[DFT-PBEsol] hexagonal Br2IIn (P6_3/mmc): heat of formation = -0.5 eV atom⁻¹
[HISS] hexagonal NiO2Sn (P6_3/mmc) (remark: not the ground state; without LO-TO splitting): highest phonon wavenumber at q = 0 (without LO–TO splitting) = 735 1/cm
[DFT-HSE06] trigonal Mo4S2Se5Te (P3m1), same cell size and shape as Ti4S2Se5Te: DOS within ~0.4 eV of EF = 0.375 states/eV per atom
[r2SCAN+rVV10] tetragonal Ag2Au3Zn (P4/mmm): heat of formation = -0.1 eV atom⁻¹
[DFT-r2SCAN] monoclinic BiF4In (C2/c), same cell size and shape as LuInF4: avg. NN distance rNN = 2.280 Å, mean bond length between the Bi site and its 6 nearest neighbours = 2.262 Å
[DFT (LDA)] Y2PtZn (Amm2): DOS within ~0.2 eV of EF = 0.820 states/eV per atom, avg. Fermi velocity vF = 3.092 10⁵ m/s
[DFT-PBEsol] Pb2AlNbO6 (Fm-3m): orientationally averaged effective hole mass (harmonic average) = 0.421 m0, isotropic shear modulus μ (Hill approximation) = 95.57 GPa, VRH-averaged elastic modulus E = 244.7 GPa, elastic stiffness c11 = 292.0 GPa, elastic stiffness c12 = 132.4 GPa, elastic stiffness c44 = 107.8 GPa
[DFT (LDA)] rhombohedral Sb2SnTe4 (R-3m), biaxial ε∥ = +1.2%, (0001) plane: lowest q = 0 optical phonon frequency ν_opt (minus sign if imaginary) = 38.73 1/cm
[DFT-r2SCAN] orthorhombic Al2GaP3 (C222_1) (remark: without LO-TO splitting): highest phonon wavenumber at q = 0 (without LO–TO splitting) = 454 1/cm
[DFT-PBEsol] rhombohedral Pb3S8Sn (R-3): isotropic shear modulus μ (Hill approximation) = 7.70 GPa, VRH-averaged elastic modulus E = 21.87 GPa, max. Γ phonon freq. (computed cell) = 479.2 1/cm, ν (Hill average) = 0.419, longitudinal wave velocity of the polycrystalline aggregate = 3.260 km s⁻¹, shear sound speed (polycrystalline) = 1.214 km s⁻¹
[DFT-r2SCAN] tetragonal IrZn3 (I4/mmm), same cell size and shape as Zn3Al (remark: without LO-TO splitting): highest phonon wavenumber at q = 0 (without LO–TO splitting) = 171 1/cm
[vdW-DF2] orthorhombic GeLaZn (Imma) (remark: doubtful: it includes the strain energy of another functional's geometry): heat of formation = -0.5 eV atom⁻¹
[SCAN+rVV10] orthorhombic AsNiSc2 (Amm2), biaxial ε∥ = -1%, (001) plane: DOS within ~0.2 eV of EF = 0.517 states/eV per atom, avg. Fermi velocity vF = 3.150 10⁵ m/s, elastic strain energy = 3.555 meV per atom, average in-plane normal stress (+ tensile, − compressive) = -2.332 GPa
[rVV10] ZrNb3S8 (P-3m1): DOS within ~0.4 eV of EF = 0.545 states/eV per atom, isotropic shear modulus μ (Hill approximation) = 30.37 GPa, VRH-averaged elastic modulus E = 74.73 GPa, elastic stiffness c11 = 148.8 GPa, elastic stiffness c12 = 31.88 GPa, elastic stiffness c13 = 13.72 GPa
[HSE12s] tetragonal Cu4Pd (I4/m): lowest q = 0 optical phonon frequency ν_opt (minus sign if imaginary) = 132.0 1/cm
[DFT-r2SCAN] trigonal C2GePb5 (P3m1): heat of formation = 0.7 eV atom⁻¹
[evGW@r2SCAN] anatase-type tin dioxide: theoretical minimum vertical band gap = 4.931 eV [expt.: SnO2 (P42/mnm): band gap 3.3 eV (powder, diffuse-reflectance absorption edge)]
[MACE-MPA-0 (machine-learned potential)] C15 Ir2Y (Fd-3m): lowest q = 0 optical phonon frequency ν_opt (minus sign if imaginary) = 76.90 1/cm
[vdW-DF3-opt1] tetragonal InN4ScY2 (P4/mmm): isotropic shear modulus μ (Hill approximation) = 120.3 GPa, VRH-averaged elastic modulus E = 293.8 GPa, elastic stiffness c11 = 329.2 GPa, elastic stiffness c12 = 98.50 GPa, elastic stiffness c13 = 95.34 GPa, elastic stiffness c33 = 341.2 GPa
[MACE-MPA-0 (machine-learned potential)] cubic Ga4InMgSe8 (F-43m): lowest q = 0 optical phonon frequency ν_opt (minus sign if imaginary) = 27.14 1/cm
[DFT-PBEsol] orthorhombic Pb3Si3Sn2 (Cmm2), biaxial ε∥ = -0.5%, (001) plane: average volume per atom = 30 A^3/atom
[SCAN] Al2PAs (R3m), +2.25% biaxial strain in the (0001) plane, other dimensions held: elastic strain energy = 13.51 meV per atom, average in-plane normal stress (+ tensile, − compressive) = 4.268 GPa
[r2SCAN+D3(BJ)] monoclinic HfMg2O4 (C2/m), biaxially strained by -2.25% in the (100) plane, cell otherwise fixed: mean high-frequency relative permittivity = 3.204, polarization-averaged long-wavelength refractive index = 1.790
[PET-MAD-S 1.6 (machine-learned potential)] rhombohedral lanthanum fluoride selenide (LaSeF) (R-3m): average volume per atom = 25 A^3/atom